First-principles data

Within rev-vdW-DF2, the (110) surface of WGeSi [I4mm] (11.5 Å film) is found to have a density of states within about 0.2 eV of the Fermi level of 0.621 states/eV per atom. Ge substituting for Si in tetragonal WSi2 [I4/mmm] (1 in 18) was studied in r²SCAN, where its density of states within about 0.4 eV of the Fermi level equals 0.108 states/eV per atom. Within HSE06@PBE, a (11-20)-oriented Al$_{3}$SbAs$_{2}$ surface [P3m1, trigonal] (6.3 Å film) is found to have an ionization energy of 5.50 eV. A neutral Bi monovacancy (next to 1 Ga and 3 In) in InGa$_{2}$Bi$_{3}$ [P3m1, trigonal] (24-atom cell, from the pure elements) was studied in GGA-PBE (remark: doubtful), where its formation energy equals 1.40 eV. Within GGA-PBE, a (11-20)-oriented ScInN$_{2}$ surface [R-3m, rhombohedral] (8.2 Å film) is found to have a surface energy of 1.98 J/m2. Within GGA-PBEsol, La substituting for Hf in monoclinic HfO2 [P21/c] (1 in 8) is found to have a net spin moment of the cell of 1 μB and a largest spin moment on one atom of 0.332 μB. Na4MgTe2BrCl [I4mm] was studied in DFT-LDA, where its formation energy equals -1.22 eV/atom. Within r²SCAN, Al substituting for Si in TaSi2 [P3212] (1 in 18) is found to have a lattice constant a of 4.789 Å, a lattice constant c of 6.582 Å, a mean distance from the doped site to its 14 nearest neighbours of 2.855 Å and a change in volume per atom of 0.684 %. A sheet of HfPtS4 [P2/m] (2 layers) was studied in PBE0@PBE, where its calculated smallest direct gap equals 2.624 eV. Within GGA-PBE, a (111)-oriented PdMg$_{3}$ surface [Pm-3m, cubic] (4.8 Å film) (remark: doubtful) is found to have a density of states within about 0.2 eV of the Fermi level of 0.558 states/eV per atom. a (100)-oriented Co$_{2}$NiSi$_{6}$ surface [Immm, orthorhombic] (7.6 Å film) was studied in GGA-PBE, where its surface energy equals 1.58 J/m2. Within DFT-LDA, a two-dimensional (2D) nanosheet of BiSbTe$_{3}$ [P2/m, monoclinic] (1 layer) is found to have a calculated smallest direct gap of 1.037 eV. Within GGA-PBE, RhSi [P2$_{1}$/c, monoclinic] is found to have a lattice constant a of 4.607 Å, a lattice constant b of 4.596 Å, a lattice constant c of 5.612 Å, a density of 8.094 g/cm³, a mean distance to the nearest neighbour of 2.421 Å and a β of the conventional cell of 115.2 °. When it is measured, a = 4.589, b = 4.573, c = 5.524 Å (powder, on the paper's own axes). When RhSi (B20, P213) is measured, the density is 8.5 g/cm³ (X-ray density). a (010)-oriented ZrTiSi$_{4}$ surface [Amm2, orthorhombic] (5.4 Å film) was studied in DFT-LDA, where its density of states within about 0.2 eV of the Fermi level equals 0.780 states/eV per atom. Within rSCAN, TiCoNiSi$_{6}$ [P3m1, trigonal] is found to have a density of states within about 0.4 eV of the Fermi level of 0.248 states/eV per atom. Within B3LYP, As replacing Se (site 3 of 3) in W$_{3}$MoSe$_{6}$Te$_{2}$ [Pmm2, orthorhombic] (1 in 12) is found to have a calculated gap between filled and empty levels of 0.000 eV. Within PBE+D3(BJ), Sn replacing Ga in GaAlNP [R3m, rhombohedral] (1 in 7) (remark: doubtful: it includes the strain energy of another functional's geometry) is found to have a substitution energy of 0.81 eV. Within WC, a neutral Ni vacancy in LiNiAl2 [Fm-3m] (32-atom cell, from the pure elements) (remark: doubtful: it includes the strain energy of another functional's geometry) is found to have a formation energy of 2.54 eV. Within PBE+D3(BJ), a neutral W monovacancy (next to 6 S) in WMoS$_{3}$Te [P3m1, trigonal] (36-atom cell) is found to have a mean outward shift of the defect site's first shell of neighbours of 0.026 Å and a largest shift of a host atom of 0.316 Å. Within SevenNet-0 (machine-learned potential), Ga$_{3}$Al$_{2}$AsSb$_{4}$ [Imm2, orthorhombic] (remark: without LO-TO splitting) is found to have a highest zone-center phonon frequency of 304 cm-1. a (110)-oriented IrPtCoAl$_{3}$ surface [P4mm, tetragonal] (6.1 Å film) was studied in GGA-PBEsol, where its mean distance to the nearest neighbour equals 2.513 Å, its distance between the film's outermost nuclei equals 4.344 Å and its shortest distance between two atoms equals 2.384 Å. Within r²SCAN, Ga replacing Si in SnSi [Pmma, orthorhombic] (6.25% Ga) is found to have a calculated gap between filled and empty levels of 0.000 eV. A neutral Ti monovacancy in tetragonal Zn$_{2}$TiO$_{4}$ (28-atom cell) was studied in r²SCAN, where its net spin moment of the cell equals 4 μB and its largest spin moment on one atom equals 0.640 μB. Within GGA-PBE, a (11-20)-oriented InAl$_{2}$P$_{2}$As surface [P3m1, trigonal] (8.0 Å film) (remark: doubtful: it includes the strain energy of another functional's geometry) is found to have a surface energy of 0.60 J/m2. Within DFT-LDA, PdAg$_{3}$ [I4/mmm, tetragonal] is found to have a calculated band gap of 0.00 eV. Sb replacing Se in ZrSnS$_{3}$Se [P3m1, trigonal] (1 in 4) was studied in DFT-LDA (remark: doubtful: it includes the strain energy of another functional's geometry), where its substitution energy equals 1.47 eV. a (10-10)-oriented Ta$_{2}$ZrN$_{3}$ surface [P-62m, hexagonal] (4.6 Å film) was studied in optB88-vdW, where its density of states within about 0.2 eV of the Fermi level equals 0.525 states/eV per atom. Within r2SCAN+D3(BJ), a two-dimensional (2D) nanosheet of SnSSe [Cm, monoclinic] (1 layer) (remark: doubtful) is found to have a mean electron effective mass of 0.35 m_e. A neutral C monovacancy (next to 3 Si and 1 W) in WSiC$_{2}$ [P6$_{3}$mc, hexagonal] (32-atom cell, from the pure elements) was studied in AM05 (remark: doubtful: it includes the strain energy of another functional's geometry), where its formation energy equals 1.43 eV. Neutral O in an interstitial position in TiSnS$_{3}$Se [P3m1, trigonal] (24-atom cell) was studied in LDA+U, where its calculated widest gap near the Fermi level equals 0.339 eV and its calculated gap between filled and empty levels equals 0.339 eV. Ge4Se3S [R3m] was studied in rev-vdW-DF2, where its volume equals 22.6 Å³/atom. A neutral C monovacancy (next to 1 Nb, 1 Ta and 4 Ti) in TiTaNbC$_{3}$ [I4mm, tetragonal] (30-atom cell) was studied in r²SCAN, where its mean outward shift of the defect site's first shell of neighbours equals 0.127 Å and its largest shift of a host atom equals 0.161 Å.